rock-salt ZnO
functional: PBE+D3
computed minimum direct band gap: 1.969 eV
experiment: ZnO (P63mc): band gap 3.3 eV (298 K)

cubic CsGeI₃
functional: GW (G₀W₀@PBE)
computed minimum direct band gap: 0.776 eV
experiment: CsGeI3 (R3m): band gap 1.6 eV

YInN2 (P3m1)
functional: HSEsol
computed minimum direct band gap: 1.607 eV

tetragonal ordered Mg₀.₂₅Zn₀.₇₅Te (I4̄2m), +1.6% strain applied along the [110] axis
functional: HSE06@PBE
computed minimum direct band gap: 2.248 eV
experiment: unstrained Mg0.25Zn0.75Te (alloy, F-43m): band gap 2.4 eV (UV-vis-NIR transmittance)

monoclinic SnHfTe₂Se₂ (C2), -1.5% strain applied along the [100] axis
functional: DFT (r2SCAN)
computed minimum direct band gap: 0.710 eV

trigonal ScGe₂SbSe₅ (P3m1), -3% strain applied along the [11̄00] axis
functional: optB88-vdW
computed minimum direct band gap: 0.680 eV

hexagonal La₂O₃ (P3̄m1)
functional: HSE06@PBE
computed minimum direct band gap: 5.763 eV
experiment: La2O3 (C-form, Ia-3): optical gap 5.6 eV (film, onset of strong absorption, UV absorption edge)

triclinic SnSiGeO₆ (P1), -4.5% biaxial strain parallel to (001)
functional: HSE06@PBE
computed minimum direct band gap: 5.057 eV

Rb2GeSnIBr5 (Pmmm)
functional: revPBE+D3(BJ)
computed minimum direct band gap: 0.206 eV

orthorhombic SnSr₂S₄ (Ama2)
functional: DFT (LDA)
computed minimum direct band gap: 2.349 eV

PbPSe₃, two-dimensional (2D) nanosheet, lattice fixed to that of PbPTe₃
functional: HSE06@PBE
computed minimum direct band gap: 1.702 eV

monoclinic ordered Ge₀.₂₅Si₀.₇₅O₂ (C2/m), +2.4% biaxial strain parallel to (001)
functional: DFT (PBEsol)
computed minimum direct band gap: 3.296 eV

3R-WS₂ (R3m)
functional: optB88-vdW
computed minimum direct band gap: 1.840 eV
experiment: smallest direct gap 2.06 eV (3R, 77 K, A exciton transition energy, exciton binding not added)

cubic GaN
functional: GW (G₀W₀@PBE)
computed minimum direct band gap: 2.881 eV
experiment: band gap 3.3 eV (zincblende, 0 K, direct)

sellaite (MgF₂), +1.6% biaxial strain parallel to (001)
functional: HSE06@PBE
computed minimum direct band gap: 8.998 eV
experiment: unstrained MgF2 (P42/mnm): optical gap 11.8 eV (single crystal)

monoclinic HfO2 (P21/c), +2.4% biaxial strain in the (001) plane, other dimensions held
functional: DFT (PBE)
computed minimum direct band gap: 4.190 eV
experiment: unstrained HfO2 (monoclinic, P21/c): smallest direct gap 5.61 eV (powder, 300 K, diffuse reflectance)

cubic Ag2O (Pn-3m)
functional: hybrid DFT (HSE06)
computed minimum direct band gap: 1.116 eV
experiment: band gap 1.2 eV (300 K)

YNbO4 (P21/c), -1.2% biaxial strain in the (001) plane
functional: DFT (PBE)
computed minimum direct band gap: 2.059 eV
experiment: unstrained YNbO4 (C2/c): band gap 4.1 eV (powder, absorption edge and luminescence excitation)

rhombohedral ordered CdSe₀.₄Te₀.₆ (R3m)
functional: mBJ
computed minimum direct band gap: 1.276 eV

rhombohedral In₂Sc₂YN₅ (R3̄m), -0.8% biaxial strain parallel to (0001)
functional: DFT (PBE)
computed minimum direct band gap: 1.096 eV

tetragonal Al₂InAsSb₂ (I4̄m2)
functional: DFT (r2SCAN)
computed minimum direct band gap: 0.868 eV

trigonal AlGa₂N₃ (P3m1), ε_biax = +1.5% in the (0001) plane, all other strains zero
functional: HSE06@PBE
computed minimum direct band gap: 3.258 eV
experiment: AlGa2N3 (alloy, P63mc): band gap 4.09 eV (film, photoluminescence peak)

rutile-type CaBr2 (P42/mnm), +2% uniaxial strain along [110], other dimensions held
functional: HSE06@PBE
computed minimum direct band gap: 5.768 eV

trigonal ordered MoSe₀.₂₅Te₁.₇₅ (P3m1)
functional: DFT (r2SCAN)
computed minimum direct band gap: 0.653 eV